DFT results

HSE06 gives hexagonal Ta4Nb3 [P6/mmm] a ΔEf of 0.1 eV per atom.
r²SCAN gives orthorhombic SrO3 [Aea2] a ΔEf of -1.6 eV per atom.
SevenNet-0 (machine-learned potential) gives trigonal InAu2ZnAl [P3m1] a ΔEf of -0.3 eV per atom.
optB88-vdW gives tetragonal LaCoZnGa2 [I-4m2] (remark: doubtful: it includes the strain energy of another functional's geometry) a ΔEf of -0.4 eV per atom.
MS2 gives hexagonal KCuSe [P-6m2] (remark: doubtful: it includes the strain energy of another functional's geometry) a ΔEf of -0.6 eV per atom.
r²SCAN predicts that hexagonal Ta3Mo3Ge2Si [P-62m] has a ΔEf of -0.4 eV per atom.
r²SCAN predicts that CsLiCdSe2 [I-4m2] has a ΔEf of -1.3 eV per atom.
r²SCAN predicts that monoclinic VTiGe4 [C2/m] has a ΔEf of -0.1 eV per atom.
MACE-MPA-0+D3(BJ) (machine-learned potential) predicts that triclinic BiSb3Si2O10 [P1] has a ΔEf of -2.1 eV per atom.
PBEsol gives CeZrPd2Sb2 [P-3m1] (remark: not the ground state) a ΔEf of -0.9 eV per atom.
TM predicts that tetragonal LaTaSbO [P4/nmm] has a ΔEf of -1.7 eV per atom.
LDA gives triclinic BaCaGe4O10 [P1] (remark: doubtful: it includes the strain energy of another functional's geometry) a ΔEf of -2.4 eV per atom.
r2SCAN+rVV10 gives orthorhombic La4PtIn3 [Pmm2] a ΔEf of -0.7 eV per atom.
r²SCAN gives tetragonal Na2CdSiSe4 [I-42m] a ΔEf of -0.9 eV per atom.
HSE06 gives tetragonal FrSr2F5 [I4/mmm] a ΔEf of -3.6 eV per atom.
r2SCAN+rVV10 gives monoclinic KRbLaYTe3S [Pm] a ΔEf of -1.8 eV per atom.
r2SCAN+D3(BJ) gives rhombohedral YOCl [R-3m] a ΔEf of -3.5 eV per atom. In experiments on YOCl (P4/nmm), the formation enthalpy is -1005 kJ/mol (powder, 298 K, solution calorimetry in 4 N HCl).
HSE06 predicts that orthorhombic La4Ga2Al4SnGe [Imm2] has a ΔEf of -0.7 eV per atom.
PBEsol predicts that trigonal RbSnInCl6 [P312] has a ΔEf of -1.3 eV per atom.
r²SCAN gives Zn4HfSn3O12 [P-1] a ΔEf of -2.0 eV per atom.
vdW-DF gives rhombohedral ordered ScTe0.5S0.5 [R3m] a ΔEf of -1.6 eV per atom.
r2SCAN+rVV10 gives trigonal Hf2SnNbSe8 [P3m1] a ΔEf of -1.1 eV per atom.
PBEsol gives B11 AgTi [P4/nmm] a ΔEf of -0.1 eV per atom. When it is measured, the formation enthalpy is -0.01658 eV/atom (powder, direct synthesis calorimetry).
r²SCAN gives cubic KNaRbIrH6 [F-43m] a ΔEf of -0.4 eV per atom.
SevenNet-0 (machine-learned potential) predicts that rhombohedral MgLa2SnO6 [R-3] has a ΔEf of -2.8 eV per atom.
PBEsol predicts that trigonal Hf2Sn2O [P-3m1] has a ΔEf of -1.0 eV per atom.
HSE06 predicts that Y2Cu3Al [Cm] (remark: doubtful: it includes the strain energy of another functional's geometry) has a ΔEf of -0.3 eV per atom.
LDA gives triclinic SrCaI2Br2 [P-1] (remark: doubtful: it includes the strain energy of another functional's geometry) a ΔEf of -2.2 eV per atom.
revTPSS predicts that monoclinic MgAgZn4Al6 [C2/m] (remark: doubtful: it includes the strain energy of another functional's geometry) has a ΔEf of 0.0 eV per atom.
LAK predicts that WRh3 [P63/mmc] (remark: doubtful: it includes the strain energy of another functional's geometry) has a ΔEf of -0.2 eV per atom.
HSE06 predicts that tetragonal Ti2MoRu [P4/mmm] has a ΔEf of -0.5 eV per atom.
MACE-MPA-0+D3(BJ) (machine-learned potential) gives monoclinic SnAs [C2/m] a ΔEf of 0.0 eV per atom.